crystal & symmetry & system & measured & theory & remark & result \\
\hline
27R-carborundum & - & (0001)-plane biaxial strain: -1.6% & unstrained SiC (27-layer polytype, R3m): volume = 10.34 Å³/atom (diffraction) & MACE-MPA-0+D3(BJ) (machine-learned potential) & - & cell volume per atom 10 A^3/atom \\
BaSrHf2O6 & Imm2 & - & - & LMBJ & - & calculated band gap 5.5 eV \\
Y5Si2O12 & C2/m & - & - & DFT-r2SCAN & - & calculated band gap 0.0 eV \\
HfTiBS & R3m & - & - & DFT-r2SCAN & - & cell volume per atom 15 A^3/atom \\
Hg3ZnSeSTe2 & Amm2 & - & - & DFT (LDA) & - & formation energy from the elements -0.3 eV atom⁻¹ \\
SbN2F5 & Immm & - & - & PBEsol+D3 & doubtful: it relaxed to a cell whose proportions differ from the given one's by over 8% & electron effective mass m* 1.53 m_e \\
Sn5S2Se2Te & R3m & (10-10)-plane biaxial strain: +1.2% & - & GW (G0W0 from r²SCAN) & - & calculated band gap 0.2 eV \\
Ca2CrSbO6 & C2/m & - & - & DFT-r2SCAN & - & cell volume per atom 12 A^3/atom \\
Rb2LuAgCl6 & Fm-3m & - & - & DFT-HSE06 & - & calculated band gap 5.1 eV \\
Mg4IrRhGe2 & P-6m2 & - & - & DFT-r2SCAN & - & D(E) averaged from about 0.2 eV below to about 0.2 eV above E_F 0.282 states/eV per atom \\
CdZn4Se4Te & Imm2 & at a pressure of 1 GPa & - & DFT-HSE06 & - & softest optical mode frequency at q = 0 (negative if unstable) 36.84 cm⁻¹ \\
KClF6 & R-3 & +2.25% uniaxial strain along [11-20], other dimensions held & - & r²SCAN+D3(BJ) & - & strain energy per atom 0.801 meV per atom; uniaxial normal stress (compression negative) 0.794 GPa \\
RbCO3 & R-3c & using the CsCO3 cell parameters & - & DFT-HSE06 & doubtful: the average over energy may be far from the value at the Fermi level itself, and can even change the other way & D(E) averaged from about 0.2 eV below to about 0.2 eV above E_F 1.103 states/eV per atom \\
NbNi4Ga & C2/m & (010)-plane biaxial strain: +2% & - & DFT-r2SCAN & without LO-TO splitting & highest phonon wavenumber at q = 0 (without LO–TO splitting) 292 cm⁻¹ \\
Al2ScPd3 & P4/mmm & - & - & DFT-HSE06 & doubtful: it includes the strain energy of another functional's geometry & formation energy from the elements -1.0 eV atom⁻¹ \\
Ti2Pt2GePb & R3m & - & - & DFT (LDA) & - & compression modulus 158 GPa \\